Compound	Symmetry	System	Functional	Remark	Result	measured
Ba8Sn4S15	Pca21	-	r2SCAN+rVV10	-	mean atomic volume 28.8 Å³ per atom	-
TiS3	P2_1/m, #11	-	B3LYP	it relaxed far from the starting structure	a 5.144 Å; cell parameter along the b axis 3.455 Å; unit cell dimension c 12.277 Å; β angle 91.70 degrees	a = 4.948, b = 3.379, c = 8.748 Å (single crystal, single-crystal X-ray diffraction, on the paper's own axes)
half-Heusler DyNiSb	-	-	BEEF-vdW	-	formation energy -0.87 eV atom⁻¹	-
eskolaite (Cr2O3)	-	-	revPBE+D3	the highest polar mode's	TO phonon frequency at Γ 608 1/cm	-
Ga4SnSe7	Pc, #7	-	vdW-DF-cx	-	a 7.586 Å; cell parameter along the b axis 6.669 Å; unit cell dimension c 13.032 Å; β angle 107.08 degrees	a = 7.577, b = 6.666, c = 13.023 Å (293 K, X-ray diffraction, on the paper's own axes)
RbCaF3	Pm-3m, #221	-	RPBE	-	a 4.610 Å	a = 4.452 Å (cubic perovskite, X-ray powder diffraction)
alpha-ThSi2-type LaSi2	-	-	r2SCANh	-	computed band gap 0.00 eV	band gap 0 eV (tetragonal, a metal, no gap)
AlB2-type MnB2	P6/mmm, #191	on the r2SCAN structure	RPA	from α-Mn	formation energy -0.31 eV atom⁻¹	formation enthalpy -94.1 kJ/mol (hexagonal, 298.15 K)
MnP-type PtGe	Pnma	-	HSE06, corrected for spin-orbit coupling	-	formation energy -0.55 eV atom⁻¹	formation enthalpy -0.47 eV per atom (by direct synthesis calorimetry)
CeVO4	I41/amd	-	optB86b-vdW	-	magnetic moment per atom 0.17 Bohr magnetons per atom	-
NaCl-type NaH	-	-	revTPSS	-	formation energy -0.28 eV atom⁻¹	formation enthalpy -56.3 kJ/mol (at 298 K, from a table of selected values)
A15 Nb3Ir	-	-	PBE+D3	-	mean atomic volume 16.7 Å³ per atom	volume 16.89 Å³/atom (diffraction)
A-type La2O3	-	-	optB86b-vdW	-	bulk modulus B0 121 GPa	bulk modulus 113 GPa (powder, high-pressure equation of state)
KBaB5O9	P2_1/c, #14	-	SCAN	-	formation energy -2.77 eV atom⁻¹	-
Sr2Bi2O5	Pnma, #62	-	optB86b-vdW	-	mean atomic volume 18.8 Å³ per atom	-
demicheleite-(Br) (BiSBr)	Pnma	-	OFR2	-	formation energy -0.60 eV atom⁻¹	formation enthalpy -168.2 kJ/mol (powder, 298 K, decomposition pressure measurements)
orthorhombic GeS2	-	-	BEEF-vdW	-	mean atomic volume 27.9 Å³ per atom	volume 24.82 Å³/atom (diffraction)
Rb3Sb2Br9	P-3m1, #164	-	r2SCAN, corrected for spin-orbit coupling	-	computed Eg^dir 1.96 eV	optical gap 2.48 eV (at an unstated temperature)
GdRu2	P63/mmc	-	LDA	-	formation energy -0.24 eV atom⁻¹	formation enthalpy -65.1 kJ/mol (powder, direct synthesis calorimetry)
Heusler Co2TiSi	-	-	PBEsol	-	spin magnetic moment μS on the cobalt atom 0.98 Bohr magnetons; spin magnetic moment μS on the titanium atom 0.02 Bohr magnetons	-
WB4	P6_3/mmc, #194	-	PBE	-	mean atomic volume 8.3 Å³ per atom	-
spinel ZnMn2O4	-	-	BLYP	-	a 5.786 Å; unit cell dimension c 9.606 Å	a = 5.75, c = 9.17 Å (hetaerolite)
ZrSe3	P2_1/m, #11	on the r2SCAN+rVV10 structure	r2SCAN+rVV10 with independent particles and G0W0's gap, where absorption reaches 1 per μm	by direct transitions alone, 0.52 eV above the indirect gap	computed Eg (optical) 1.82 eV	optical gap 1.2 eV (ZrSe3 type, optical absorption)
Sr2CdGe2OS6	P-421m	-	revPBE+D3	-	formation energy -1.28 eV atom⁻¹	-